{"formula": "BeCdO2", "sg": "I-42d", "xc": "r²SCAN", "cell volume per atom [Å³/atom]": 10.3}
{"formula": "Sc2NCl", "sg": "R-3m", "xc": "r²SCAN", "cell volume per atom [Å³/atom]": 15.0}
{"formula": "florenskyite (FeTiP)", "xc": "r²SCAN", "cell volume per atom [Å³/atom]": 12.6}
{"formula": "Ni4Ga3Al", "sg": "R3", "case": "no spin", "xc": "r²SCAN", "cell volume per atom [Å³/atom]": 12.2}
{"formula": "AgCs2F6", "sg": "I4/mmm", "xc": "r²SCAN", "cell volume per atom [Å³/atom]": 20.6}
{"formula": "Co5B16", "sg": "Pmma", "xc": "r²SCAN", "cell volume per atom [Å³/atom]": 7.2}
{"formula": "Ti2SbP", "sg": "P63/mmc", "xc": "r²SCAN", "cell volume per atom [Å³/atom]": 18.0}
{"formula": "Li2SrCl4", "sg": "I-42d", "xc": "r²SCAN", "cell volume per atom [Å³/atom]": 23.3}
{"formula": "barium diazenide", "sg": "C2/c", "xc": "GGA-PBEsol", "cell volume per atom [Å³/atom]": 17.8, "experimental value": "volume 18.39 Å³/atom (295 K, diffraction)"}
{"formula": "tetragonal ZnNi", "xc": "r²SCAN", "cell volume per atom [Å³/atom]": 11.6, "experimental value": "volume 12.19 Å³/atom (diffraction)"}
{"formula": "Ag2GeTeS2", "sg": "Cmc21", "xc": "r²SCAN", "cell volume per atom [Å³/atom]": 25.2}
{"formula": "olivine CaLiAsO4", "xc": "r²SCAN", "cell volume per atom [Å³/atom]": 12.9}